Within r2SCAN+U, monoclinic Lu$_{2}$Mn$_{3}$Sb$_{3}$O$_{14}$ (C2/m) (remark: the magnetic order is undecided) is found to have a magnetization M of 0.2 μ_B/atom.
orthorhombic K$_{2}$ZnTe$_{2}$ (Ibam) was studied in DFT (r2SCAN), where its magnetization M equals 0.0 μ_B/atom.
Within PBE0, wolframite indium orthoniobate is found to have a magnetization M of 0.0 μ_B/atom.
Within DFT (r2SCAN), rhombohedral Pd$_{15}$P$_{2}$ (R$\bar{3}$) is found to have a magnetization M of 0.0 μ_B/atom.
cubic ZrNi$_{4}$Pd (F$\bar{4}$3m) was studied in DFT (r2SCAN), where its magnetization M equals 0.2 μ_B/atom.
Within DFT (r2SCAN), Heusler Pd$_{2}$MnSb is found to have a magnetization M of 1.1 μ_B/atom. In experiments on it, the saturation moment per atom is 1.1 μB (powder).
tetragonal CaCu$_{7}$P$_{8}$N$_{16}$ (I$\bar{4}$) was studied in B3LYP, where its magnetization M equals 0.0 μ_B/atom.
Within r2SCAN+rVV10, rhombohedral ordered Cd$_{0.2}$Zn$_{0.8}$Se (R3m) is found to have a magnetization M of 0.0 μ_B/atom.